{"formula": "CsPbSnBr5", "sg": "Fmmm, orthorhombic", "xc": "LDA", "calculated band gap E_g [eV]": 2.44}
{"formula": "NiCd", "sg": "P-6m2", "xc": "LDA", "remark": "doubtful", "average volume per atom [Å3/atom]": 14.3, "experimental value": "NiCd (Fd-3m): volume = 15.39 Å³/atom (diffraction)"}
{"formula": "ordered Sn0.375Si0.625", "sg": "P-43m, cubic", "xc": "HSE03", "calculated direct band gap [eV]": 0.999}
{"formula": "tetragonal PbTiO3", "case": "uniaxially strained by +3% along [110]", "xc": "LDA", "average volume per atom [Å3/atom]": 12.1, "experimental value": "unstrained PbTiO3 (P4mm): volume = 12.68 Å³/atom (298 K, diffraction)"}
{"formula": "Y3Sc2InN6", "sg": "P2/m, monoclinic", "xc": "PBEsol", "bulk modulus [GPa]": 182}
{"formula": "ordered ZnSe0.5Te0.5", "sg": "P-4m2, tetragonal", "xc": "PBE", "average volume per atom [Å3/atom]": 26.4}
{"formula": "ZrRuSi", "sg": "P-62m, hexagonal", "xc": "MACE-MPA-0 (machine-learned potential)", "heat of formation [eV per atom]": -0.95}
{"formula": "α-AgSbS2", "sg": "C2/c", "case": "+1.5% uniaxial strain along [001]", "xc": "PBE0@PBE", "calculated band gap E_g [eV]": 2.78, "experimental value": "unstrained AgSbS2 (miargyrite, C2/c): band gap = 1.7 eV"}